First-principles data

Mn₂SSe (R3̄m), +2.4% (112̄0) biaxial strain by DFT (PBEsol) (remark: not the ground state) -> lattice parameter c 18.02 angstrom, crystal density 5.444 g/cc, average nearest-neighbor distance ⟨dNN⟩ 2.515 angstrom, shortest center-to-vertex distance in the Mn coordination polyhedron 2.481 angstrom, longest Mn bond length in the first coordination shell 2.669 angstrom, lattice strain Δd/d0 of the (112̄0) planes -1.395 %
SnMoS3Se (P3m1) by PBE+D3(BJ) (remark: doubtful) -> lattice parameter c 12.24 angstrom
Pb₂FeNbO₆ (P4/mmm) by DFT (PBEsol) (remark: doubtful) -> lattice parameter c 7.995 angstrom
BaZnCO3F2 (P63/m), +1.5% biaxial strain in the (10-10) plane by DFT (PBEsol) -> lattice parameter c 9.919 angstrom, crystal density 4.950 g/cc, average nearest-neighbor distance ⟨dNN⟩ 1.750 angstrom, shortest center-to-vertex distance in the Zn coordination polyhedron 2.009 angstrom, longest Zn bond length in the first coordination shell 2.024 angstrom, lattice strain Δd/d0 of the (101̄0) planes -1.096 % [experiment: unstrained BaZnCO3F2 (P63/m): a = 4.852, c = 9.854 Å (diffraction)]
ZrNbN₂ (P4/mmm), [100] axis strained uniaxially by -1.5% by DFT (PBE) -> lattice parameter c 4.522 angstrom, crystal density 7.742 g/cc, average nearest-neighbor distance ⟨dNN⟩ 2.243 angstrom, shortest center-to-vertex distance in the Nb coordination polyhedron 2.243 angstrom, longest Nb bond length in the first coordination shell 2.261 angstrom, average transverse strain 0.463 %
Al₄AsSb₃ (R3m) by DFT (PBEsol) (remark: doubtful) -> lattice parameter c 83.81 angstrom
Hf5TiN6 (P4/mmm), -2% uniaxial strain along [100] by DFT (PBEsol) -> lattice parameter c 13.42 angstrom, crystal density 12.94 g/cc, average nearest-neighbor distance ⟨dNN⟩ 2.190 angstrom, shortest center-to-vertex distance in the Hf coordination polyhedron 2.144 angstrom, longest Hf bond length in the first coordination shell 2.292 angstrom, average transverse strain 0.561 %
Pb₂SnS₂Se (I4mm), [100] axis strained uniaxially by +1.5% by DFT (PBEsol) -> lattice parameter c 17.73 angstrom, crystal density 7.165 g/cc, average nearest-neighbor distance ⟨dNN⟩ 2.890 angstrom, shortest center-to-vertex distance in the Se coordination polyhedron 2.973 angstrom, longest Se bond length in the first coordination shell 3.050 angstrom, average transverse strain -0.482 %
InGaN₂ (P3m1), +1% (101̄0) biaxial strain by DFT (PBEsol) -> lattice parameter c 5.555 angstrom, crystal density 6.507 g/cc, average nearest-neighbor distance ⟨dNN⟩ 1.999 angstrom, shortest center-to-vertex distance in the N coordination polyhedron 1.933 angstrom, longest N bond length in the first coordination shell 2.185 angstrom, lattice strain Δd/d0 of the (101̄0) planes -0.776 %
CdPbO₂ (P4mm) by rev-vdW-DF2 (remark: doubtful) -> lattice parameter c 3.928 angstrom
Sc₅N₄P (R3̄m), +4.5% (112̄0) biaxial strain by DFT (PBE) -> lattice parameter c 43.68 angstrom, crystal density 3.835 g/cc, average nearest-neighbor distance ⟨dNN⟩ 2.281 angstrom, shortest center-to-vertex distance in the P coordination polyhedron 2.739 angstrom, longest P bond length in the first coordination shell 2.766 angstrom, lattice strain Δd/d0 of the (112̄0) planes -2.572 %
ZnCdAl (P4mm) by DFT (PBEsol) (remark: doubtful) -> lattice parameter c 6.415 angstrom
In2GaAl2P5 (R3m), +0.5% biaxial strain in the (10-10) plane by DFT (PBEsol) -> lattice parameter c 49.07 angstrom, crystal density 3.763 g/cc, average nearest-neighbor distance ⟨dNN⟩ 2.399 angstrom, shortest center-to-vertex distance in the P coordination polyhedron 2.355 angstrom, longest P bond length in the first coordination shell 2.552 angstrom, lattice strain Δd/d0 of the (101̄0) planes -0.355 %
Co₃Ni₂Si₁₀ (R3̄m), -3% (112̄0) biaxial strain by DFT-LDA -> lattice parameter c 44.61 angstrom, crystal density 5.323 g/cc, average nearest-neighbor distance ⟨dNN⟩ 2.227 angstrom, shortest center-to-vertex distance in the Si coordination polyhedron 2.204 angstrom, longest Si bond length in the first coordination shell 2.647 angstrom, lattice strain Δd/d0 of the (112̄0) planes 2.318 %
InGaTe₂ (I222), -3% (001) biaxial strain by DFT (PBE) (remark: doubtful) -> lattice parameter c 8.756 angstrom, lattice strain Δd/d0 of the (001) planes 3.061 %
Mn₄HgPb (P6̄m2), +1.2% (101̄0) biaxial strain by DFT (PBEsol) -> lattice parameter c 5.525 angstrom, crystal density 10.50 g/cc, average nearest-neighbor distance ⟨dNN⟩ 2.630 angstrom, shortest center-to-vertex distance in the Hg coordination polyhedron 2.624 angstrom, longest Hg bond length in the first coordination shell 2.953 angstrom, lattice strain Δd/d0 of the (101̄0) planes -0.867 %
Li2Sr6SbAsO12 (R-3), -0.8% biaxial strain in the (11-20) plane by r2SCAN meta-GGA -> lattice parameter c 10.98 angstrom, crystal density 5.226 g/cc, average nearest-neighbor distance ⟨dNN⟩ 2.086 angstrom, shortest center-to-vertex distance in the As coordination polyhedron 1.866 angstrom, longest As bond length in the first coordination shell 1.871 angstrom, lattice strain Δd/d0 of the (112̄0) planes 0.499 %
AgIn (P4/mmm), -0.5% (100) biaxial strain by DFT (PBEsol) -> lattice parameter c 4.164 angstrom, crystal density 9.339 g/cc, average nearest-neighbor distance ⟨dNN⟩ 3.015 angstrom, shortest center-to-vertex distance in the Ag coordination polyhedron 3.015 angstrom, longest Ag bond length in the first coordination shell 3.106 angstrom, lattice strain Δd/d0 of the (100) planes 0.963 %
TiTaCo₆ (P4/mmm), [100] axis strained uniaxially by +3% by DFT (PBEsol) -> lattice parameter c 7.044 angstrom, crystal density 10.56 g/cc, average nearest-neighbor distance ⟨dNN⟩ 2.484 angstrom, shortest center-to-vertex distance in the Ta coordination polyhedron 2.518 angstrom, longest Ta bond length in the first coordination shell 2.566 angstrom, average transverse strain -0.980 %
PtNi₃AuZn₃ (P4̄m2), -1.6% (100) biaxial strain by DFT (PBE) -> lattice parameter c 7.430 angstrom, crystal density 11.97 g/cc, average nearest-neighbor distance ⟨dNN⟩ 2.614 angstrom, shortest center-to-vertex distance in the Pt coordination polyhedron 2.631 angstrom, longest Pt bond length in the first coordination shell 2.698 angstrom, lattice strain Δd/d0 of the (100) planes 2.093 %
GaScO3 (R-3), +1.5% uniaxial strain along [11-20] by DFT (PBEsol) -> lattice parameter c 13.78 angstrom, crystal density 5.053 g/cc, average nearest-neighbor distance ⟨dNN⟩ 1.970 angstrom, shortest center-to-vertex distance in the Ga coordination polyhedron 1.946 angstrom, longest Ga bond length in the first coordination shell 2.114 angstrom, average transverse strain -0.511 %
BiSb₃SeTe₅ (R3m), [001] axis strained uniaxially by +1.5% by PBE+D3(BJ) -> lattice parameter c 60.05 angstrom, crystal density 6.859 g/cc, average nearest-neighbor distance ⟨dNN⟩ 3.008 angstrom, shortest center-to-vertex distance in the Bi coordination polyhedron 3.042 angstrom, longest Bi bond length in the first coordination shell 3.251 angstrom
GeSi₄C₅ (I4̄), [110] axis strained uniaxially by -3% by DFT (PBEsol) -> lattice parameter c 4.451 angstrom, crystal density 3.871 g/cc, average nearest-neighbor distance ⟨dNN⟩ 1.882 angstrom, shortest center-to-vertex distance in the C coordination polyhedron 1.870 angstrom, longest C bond length in the first coordination shell 1.975 angstrom, average transverse strain 0.665 %
ScAlN₂ (P4/mmm), -0.8% (100) biaxial strain by DFT (PBEsol) -> lattice parameter c 4.275 angstrom, crystal density 4.239 g/cc, average nearest-neighbor distance ⟨dNN⟩ 2.138 angstrom, shortest center-to-vertex distance in the Sc coordination polyhedron 2.138 angstrom, longest Sc bond length in the first coordination shell 2.140 angstrom, lattice strain Δd/d0 of the (100) planes 0.334 %